compound  symmetry  system  method  calculated bandgap [eV]  observed
2H-moly disulfide  -  -  HSE06  1.5  -
InAl2Sb3  No. 21  -  HSE06 with spin-orbit coupling  1.4  -
GdSc3S6  No. 176  -  HSE06  2.4  -
NaTiS4  P21/c  -  DD-RSH-CAM  2.5  -
MgInAl2AsSe4  No. 1  -  r2SCAN+rVV10  2.4  -
Be31InPTe31  No. 1  -  HSE06  2.6  -
dilithium tungstate (Li2WO4)  No. 148  start: r²SCAN  GW (G₀W₀@r2SCAN)  8.1  optical gap = 4.1 eV (direct allowed Tauc fit, UV-Vis Kubelka-Munk Tauc plot)
BaSrAs  R3m  -  vdW-DF-cx  0.0  -
ordered Hg0.5Cd0.5S  No. 122  -  DD-r2SCANH with spin-orbit coupling  1.4  -
CoAl3O6  No. 206  -  HSE06  4.4  -
AlSi3C3N  No. 156  -  evGW0  4.0  -
ordered WTe0.5Se1.5  No. 194  -  r²SCAN  1.3  -
zirconium disilicide (ZrSi2)  No. 180  -  r2SCAN+rVV10  0.0  ZrSi2 (phase not stated): band gap = 0 eV (metallic, no gap)
BaBON  No. 167  -  HSE06  4.0  -
Ba3Y2O6  No. 167  -  r²SCAN  4.0  -
Sc3Ge6SbTe12  P-1  -  DD-RSH-CAM with spin-orbit coupling  0.8  -
scheelite zirconium orthogermanate  -  -  r²SCAN  4.6  -
LiTaSiO5  No. 62  -  r²SCAN  4.7  -
BaSn2P2  No. 166  -  HSE06  0.2  -
Ti15Sn4TcO40  P-1  -  HSE06  2.7  -
K2PdS  No. 63  -  r2SCANh  1.3  -
In4GaAs5  I-4  -  r2SCAN+rVV10  0.2  In0.8Ga0.2As (alloy, zinc blende, F-43m): band gap = 0.56 eV (film, 77 K, photoluminescence)
Ti8Ge16O47Se  No. 1  -  HSE06  3.9  -
ZnBeO2  No. 92  -  HSE06  4.6  -